Calculated properties

formula	symmetry	system	theory	remark	volume per atom [A^3/atom]	lab value
orthorhombic Zn2SSe	Pmn2_1	under biaxial strain of -0.8% in the (010) plane	Stillinger-Weber (force field)	-	21.2	-
monoclinic antimony tribromide	C2/m	-	PBE+D3(BJ)	-	33.8	SbBr3 (P212121): volume 34.39 Å³/atom (diffraction)
Ti5MoN6	C2/m	-3.6% uniaxial strain along [001]	DFT (PBEsol)	-	9.2	-
cubic Sn2BiTaO6	Fm-3m	-	DFT (PBE)	-	15.7	-
monoclinic Pt3PdGeSi3	Pm	uniaxial strain ε = +2% along [010]	DFT (r2SCAN)	-	15.5	-
monoclinic In3P2As	Cm	Cm site ordering, fraction of unlike pairs = 44%	DFT (PBEsol)	-	26.2	-
orthorhombic V12AlSn3	Pmmm	-	DFT (PBE)	-	15.0	-
monoclinic TaNbO5	Pm	under biaxial strain of +2% in the (001) plane	PET-OMat-S (machine-learned potential)	-	14.7	-
CoZnO2	P3m1	spins alternating (0001) planes	DFT (PBEsol)	-	11.5	-
Ag2Se	Pn-3m	-	DFT (r2SCAN)	-	30.0	Ag2Se (P212121): volume 19.80 Å³/atom (diffraction)
Ta2AsP	Imm2	+4.5% uniaxial strain along [010]	rev-vdW-DF2	-	16.8	-
tetragonal Cr5PtNi4	P4/mmm	-	DFT (PBEsol)	-	11.3	-
rhombohedral La3Ir8Ag	R3m	under biaxial strain of +1.5% in the (0001) plane	DFT (PBEsol)	-	18.5	-
orthorhombic WMoCo2Al4	Pmm2	-	DFT (PBE)	not the ground state	13.9	-
rhombohedral Pb2SSe	R-3m	-	DFT (PBEsol)	-	26.9	-
monoclinic silica	Cc	-	PET-OMat-S (machine-learned potential)	-	15.7	volume 14.65 Å³/atom (diffraction)
GaBNSb	P3m1	-	DFT (PBEsol)	-	15.0	-
orthorhombic TaNb3C4	Pmm2	under biaxial strain of +2.4% in the (100) plane	DFT (PBEsol)	-	11.6	-
Ba3ZrTi2O9	Amm2	-	PET-MAD-S 1.6 (machine-learned potential)	-	13.5	-
orthorhombic ScVPt2	Amm2	-	DFT (PBEsol)	-	15.8	-
trigonal Pb2Cr2Te5	P-3m1	-	rVV10	-	29.8	-
tetragonal Ruddlesden-Popper Sr3Hf2O7	I4/mmm	at 3 GPa	DFT (PBEsol)	-	14.2	-
trigonal Sn3SeTe2	P-3m1	-	PET-OMAD-S (machine-learned potential)	-	29.3	-
PtCu5	C2/m	-	DFT (PBEsol)	-	12.1	-